Calculated properties

## Ba2BiSbO6 [Fm-3m]
DFT-r2SCAN results
lattice constant a: 8.581 Å
density: 7.373 g/cm³
mean distance to the nearest neighbour: 2.232 Å
shortest distance from Bi to another atom: 2.298 Å
measured: a = 8.579 Å (diffraction)

## B20 MnSi [P213]
DFT-PBEsol results
density: 6.170 g/cm³
mean distance to the nearest neighbour: 2.260 Å
lattice constant a: 4.471 Å
mean distance from the Mn site to its 13 nearest neighbours: 2.558 Å
measured: density = 5.85 g/cm³ (X-ray), a = 4.557 Å (cubic)

## NaAgAl2S4 [C2/m], at a pressure of 1 GPa
DFT-PBE results
computed band gap: 2.00 eV

## ordered Hf0.25Ti0.75O2 [C2/m]
DFT-PBEsol results
energy of formation: -3.18 eV per atom

## LiLaVAs2 [Pmmm], AFM stacking of FM (100) layers
DFT-PBEsol results
lattice constant a: 4.041 Å
lattice constant b: 4.106 Å
lattice constant c: 5.749 Å
density: 6.033 g/cm³
mean distance to the nearest neighbour: 2.671 Å

## RhIr3O8 [Cmmm]
MACE-MPA-0 (machine-learned potential) results
lowest optical phonon at the zone centre (negative if imaginary): 122.7 cm⁻¹

## AlGa3P3N [R3m]
DFT-PBE results
volume: 18.5 Å³ per atom

## Sr2RuPbO6 [I4/m]
DFT (LDA) results
energy of formation: -2.11 eV per atom

## PbBiGaTe4 [I-4m2]
AM05 results
remark: doubtful
density of states within about 0.2 eV of the Fermi level: 0.361 states/eV per atom

## CdI2-type platinum diselenide, ε_biax = +3% in the (0001) plane
PBE+D3(BJ) results
density of states within about 0.2 eV of the Fermi level: 0.251 states/eV per atom
energy relative to the unstrained cell: 20.73 meV/atom
mean in-plane stress, positive in tension: 5.520 GPa

## HfZr2O6 [C2]
DFT-PBE results
computed band gap: 4.60 eV

## AuCu3-type ScIn3 [Pm-3m], -2.4% uniaxial strain along [111]
PET-OMat-S (machine-learned potential) results
remark: without LO-TO splitting
top optical phonon: 186 cm⁻¹